When HfTiS2Se2 in #156 is calculated with rVV10 (remark: doubtful: the average over energy may be far from the value at the Fermi level itself, and can even change the other way), the density of states N(E) averaged over approximately E_F ± 0.4 eV is 0.261 states/eV per atom.
When In3Ga2As5(100) surface in #5 (film 18.7 angstroms in thickness) is calculated with DFT-PBEsol, the E_surf is 0.89 J/m2.
When a neutral missing S atom (site 1 of 2) in TeS in #19 (cell size N_atoms = 32) is calculated with HSE06+D3(BJ), the calculated largest E_g near the Fermi energy is 1.399 eV and the calculated HOMO-LUMO gap is 1.399 eV.
When a neutral H interstitial in Zr6RuSn2 in #189 (27 atoms per supercell, pure elements as reference) is calculated with PET-OMAD-S (machine-learned potential), the E_f is -0.80 eV.
When a neutral Sn-on-Hf antisite defect (site 1 of 2) in Hf2Sn2S3Se5 in #156 (cell size N_atoms = 36) is calculated with DFT-HSE06, the calculated largest E_g near the Fermi energy is 0.614 eV and the calculated HOMO-LUMO gap is 0.614 eV.
When a neutral missing Mg atom (site 2 of 3) in SrMg6Al2 in #123 (cell size N_atoms = 72) is calculated with AM05, the density of states N(E) averaged over approximately E_F ± 0.4 eV is 0.465 states/eV per atom.
We ran DFT-r2SCAN on the (001) surface of VSnS4 in P21/c (12.4 Å film) and found that its density of states N(E) averaged over approximately E_F ± 0.2 eV is 0.288 states/eV per atom, its spin polarisation near the Fermi level is 35.16 % and its largest atomic spin magnetic moment is 1.997 μB.
When Ta3V3RhNi in #146 is calculated with PET-OMat-S (machine-learned potential), the bulk modulus B is 199 GPa.
When an Al-for-Sn substitution (site 1 of 4) in Sn4S3SeTe4 in #156 (substitution level 1/12) is calculated with HSE06+D3(BJ), the density of states N(E) averaged over approximately E_F ± 0.4 eV is 0.196 states/eV per atom.
We ran DFT-PBEsol on NbRuGe(11-20) surface in #187 (film 4.2 angstroms in thickness) and found that its E_vac − E_F is 4.59 eV.
We ran HSE12 on a Sb-for-P substitution in silver thiophosphate (Ag3PS4) in #31 (substitution level 1/4) and found that its calculated largest E_g near the Fermi energy is 2.285 eV and its calculated HOMO-LUMO gap is 2.285 eV. Experimentally, undoped Ag3PS4 (Pmn21) has an optical gap of 2.43 eV (at room temperature, by diffuse reflectance).
When a Pb-for-Fe substitution (site 1 of 2) in beta-iron disilicide (substitution level 1/8) is calculated with MS-B86bl, the substitutional energy is 7.00 eV.